Task: estimate the r2SCAN meta-GGA result for monoclinic Zn2Ga2Sn2Bi5Sb (C2).
Answer: density of states within about 0.4 eV of the Fermi energy 0.139 states/eV per atom, highest phonon frequency at q = 0 for the cell used in the calculation 191.5 cm^-1 and mixing enthalpy with respect to Imm2 ZnGaSnSb3 and Imm2 ZnGaSnBi3 -2.132 meV/atom

Task: estimate the HSEsol result for trigonal Ta2Nb3HfC6 (P3m1).
Answer: density of states within about 0.4 eV of the Fermi energy 0.269 states/eV per atom

Q: What does r2SCAN+D3(BJ) give for rutile WO2 (P42/mnm)?
A: The density of states within about 0.4 eV of the Fermi energy is 0.268 states/eV per atom.

Q: What does HSE06 hybrid DFT give for ScPdAg (Fmm2)?
A: The density of states within about 0.4 eV of the Fermi energy is 0.452 states/eV per atom.

Q: What does GGA-PBEsol give for Nb3CuAg (I4mm) (remark: doubtful: it relaxed to a cell whose proportions differ from the given one's by over 8%)?
A: The density of states within about 0.4 eV of the Fermi energy is 0.617 states/eV per atom, the highest phonon frequency at q = 0 for the cell used in the calculation is 250.6 cm^-1 and the mixing enthalpy with respect to I4/mmm Nb3Cu2 and I4/mmm Nb3Ag2 is 9.225 meV/atom.

Q: What does rSCAN give for orthorhombic BaPtGaSn2 (Fmm2)?
A: The density of states within about 0.4 eV of the Fermi energy is 0.347 states/eV per atom.

Q: What does HSE06 hybrid DFT give for orthorhombic ZrSc2Pt3Pd3In3 (Imm2) (+2% biaxial strain parallel to (100))?
A: The density of states within about 0.4 eV of the Fermi energy is 0.409 states/eV per atom, the E_strain is 9.353 meV/atom and the avg. in-plane stress (+ = tension) is 4.089 GPa.

Task: estimate the GGA-PBEsol result for orthorhombic Rh2Ni2Mg3In (Fmmm).
Answer: density of states within about 0.4 eV of the Fermi energy 0.313 states/eV per atom, modulus of rigidity (Hill average) 68.45 GPa, VRH Young's modulus 174.2 GPa, highest phonon frequency at q = 0 for the cell used in the calculation 344.1 cm^-1, mixing enthalpy with respect to P4/mmm RhNiMg2 and P4/mmm RhNiIn2 -66.26 meV/atom and Poisson's ratio from the Hill-averaged bulk and shear moduli 0.272

In experiments on Pt3Co (Pm-3m), the ordered moment is 1.64 μB (for Co, polarized neutron diffraction).
Q: What does HSE06 hybrid DFT give for cubic Pt3Co (Pm-3m)?
A: The density of states within about 0.4 eV of the Fermi energy is 0.534 states/eV per atom, the spin polarization near the Fermi level is -1.72 % and the largest single-site spin moment (m_max) is 2.495 μB.

Task: estimate the HSEsol result for monoclinic Ca2ScSe3 (C2/m).
Answer: density of states within about 0.4 eV of the Fermi energy 0.306 states/eV per atom

Task: estimate the GGA-PBEsol result for Ni10SnSi (C2/m).
Answer: density of states within about 0.4 eV of the Fermi energy 1.262 states/eV per atom, spin polarization near the Fermi level -14.41 %, modulus of rigidity (Hill average) 74.68 GPa, VRH Young's modulus 200.9 GPa, highest phonon frequency at q = 0 for the cell used in the calculation 318.2 cm^-1 and largest single-site spin moment (m_max) 0.164 μB

Q: What does BEEF-vdW give for monoclinic BaCaAg2Sn2 (C2)?
A: The density of states within about 0.4 eV of the Fermi energy is 0.341 states/eV per atom and the mixing enthalpy with respect to Imm2 BaAgSn and Imm2 CaAgSn is 13.53 meV/atom.

Task: estimate the GGA-PBEsol result for orthorhombic BaCd2Sb2 (Fmmm).
Answer: density of states within about 0.4 eV of the Fermi energy 0.153 states/eV per atom and highest phonon frequency at q = 0 for the cell used in the calculation 146.3 cm^-1

Task: estimate the r2SCAN meta-GGA result for monoclinic Ca3Mg3Ag2Au4 (Cm).
Answer: density of states within about 0.4 eV of the Fermi energy 0.427 states/eV per atom, highest phonon frequency at q = 0 for the cell used in the calculation 265.2 cm^-1 and mixing enthalpy with respect to R-3m CaMgAu2 and R-3m CaMgAg2 -11.58 meV/atom

Q: What does r2SCAN meta-GGA give for monoclinic CaSc2In3 (P2/m)?
A: The density of states within about 0.4 eV of the Fermi energy is 0.742 states/eV per atom and the highest phonon frequency at q = 0 for the cell used in the calculation is 227.8 cm^-1.

Task: estimate the r2SCAN meta-GGA result for orthorhombic Zr3GaN (Cmcm).
Answer: density of states within about 0.4 eV of the Fermi energy 0.543 states/eV per atom

Task: estimate the GFN1-xTB (tight binding) result for SnGe7C4 (P3m1).
Answer: density of states within about 0.4 eV of the Fermi energy 0.142 states/eV per atom

Q: What does GGA-PBEsol give for rhombohedral B7N6P (R3m)?
A: The density of states within about 0.4 eV of the Fermi energy is 0.061 states/eV per atom.

Task: estimate the HLE17 result for monoclinic La2Y3Ta2O12 (C2/m) (remark: doubtful: a missing or small moment may come from starting with too little spin, or none).
Answer: density of states within about 0.4 eV of the Fermi energy 0.122 states/eV per atom

Task: estimate the r2SCAN+rVV10 result for rhombohedral ZrTi3Te8 (R-3m) (remark: doubtful).
Answer: density of states within about 0.4 eV of the Fermi energy 0.386 states/eV per atom

Task: estimate the vdW-DF2 result for trigonal SnCdZnO3 (P-3m1).
Answer: density of states within about 0.4 eV of the Fermi energy 0.178 states/eV per atom

Task: estimate the DFT-LDA result for orthorhombic Ba2HfTiRh2P4 (C222).
Answer: density of states within about 0.4 eV of the Fermi energy 0.456 states/eV per atom

Task: estimate the r2SCAN meta-GGA result for Ba2MnCo3Sb4 (C222) (remark: doubtful: it relaxed to a cell whose proportions differ from the given one's by over 8%).
Answer: density of states within about 0.4 eV of the Fermi energy 0.607 states/eV per atom, spin polarization near the Fermi level -19.12 %, largest single-site spin moment (m_max) 3.974 μB and mixing enthalpy with respect to I4/mmm BaCo2Sb2 and I4/mmm BaMn2Sb2 28.29 meV/atom

Q: What does r2SCAN meta-GGA give for monoclinic HfTaSi2O7 (C2)?
A: The density of states within about 0.4 eV of the Fermi energy is 0.251 states/eV per atom.

Task: estimate the DFT-LDA result for hexagonal Ta3Sn2PbSe6 (P-62m).
Answer: density of states within about 0.4 eV of the Fermi energy 0.434 states/eV per atom

Task: estimate the optB88-vdW result for monoclinic ZrNbSe4 (P2/m).
Answer: density of states within about 0.4 eV of the Fermi energy 0.483 states/eV per atom

Task: estimate the GGA-PBEsol result for monoclinic TaTiHf3NbSi4 (Pm).
Answer: density of states within about 0.4 eV of the Fermi energy 0.520 states/eV per atom, modulus of rigidity (Hill average) 115.7 GPa, VRH Young's modulus 283.9 GPa, highest phonon frequency at q = 0 for the cell used in the calculation 458.9 cm^-1, mixing enthalpy with respect to P4/m TaTiNb4Si4 and P4/m TaTiHf4Si4 -4.037 meV/atom and Poisson's ratio from the Hill-averaged bulk and shear moduli 0.226

Q: What does r2SCAN meta-GGA give for monoclinic V3Zn6Al2Ga (C2/m) (at 2 GPa)?
A: The density of states within about 0.4 eV of the Fermi energy is 0.326 states/eV per atom.

Q: What does r2SCAN+D3(BJ) give for monoclinic As (C2/m)?
A: The density of states within about 0.4 eV of the Fermi energy is 0.102 states/eV per atom and the highest phonon frequency at q = 0 for the cell used in the calculation is 262.6 cm^-1.

Task: estimate the GGA-PBEsol result for monoclinic Cr2MoRh6Pt3 (C2/m).
Answer: density of states within about 0.4 eV of the Fermi energy 0.998 states/eV per atom, spin polarization near the Fermi level 38.38 %, modulus of rigidity (Hill average) 163.5 GPa, VRH Young's modulus 410.2 GPa, highest phonon frequency at q = 0 for the cell used in the calculation 251.5 cm^-1 and largest single-site spin moment (m_max) 2.365 μB

Q: What does HSE06 hybrid DFT give for GdPb3 (R-3m)?
A: The density of states within about 0.4 eV of the Fermi energy is 0.542 states/eV per atom, the spin polarization near the Fermi level is 5.42 % and the largest single-site spin moment (m_max) is 7.204 μB.

Task: estimate the r2SCAN meta-GGA result for B3P2Bi (P3m1).
Answer: density of states within about 0.4 eV of the Fermi energy 0.077 states/eV per atom